Within PET-OMat-S (machine-learned potential), Cu3Au-type MnPd3 is found to have a longitudinal speed of sound in a polycrystal of 4.446 km/s, a transverse speed of sound in a polycrystal of 2.173 km/s and an elastic Debye temperature of 294.2 K.

Within LDA+U, KCr3O8 (space group C2/m) (ferromagnetic configuration) is found to have a largest spin moment on one atom of 2.030 μB.

ZnSiO3 (space group C2/m) was studied in PBEsol, where its mean electron effective mass equals 0.33 m_e.

Zn2VP2O9 (space group I4cm) was studied in PBE+U, where its largest spin moment on one atom equals 1.100 μB. In experiments on it, the ordered moment is 0.66 μB (for V, 1.5 K, neutron powder diffraction).

Within PBEsol, ReSb4 (space group P-1) (biaxially strained by -0.5% in the (100) plane) is found to have a longest distance from Re to its first shell of neighbours of 2.717 Å and a strain normal to the (100) plane of 0.330 %.

Na2KAlF6 (space group Fm-3m) was studied in PW91, where its calculated smallest direct gap equals 5.446 eV.

ordered SnS0.5Se1.5 (space group P-3m1) (ordered, space group P-3m1, 12% unlike pairs) was studied in LDA (remark: doubtful: it includes the strain energy of another functional's geometry), where its formation energy equals -0.37 eV/atom.

Within PBEsol, ordered Ga0.5Al0.5N (space group P3m1) (biaxially strained by -1% in the (0001) plane) is found to have a static dielectric constant of 9.2.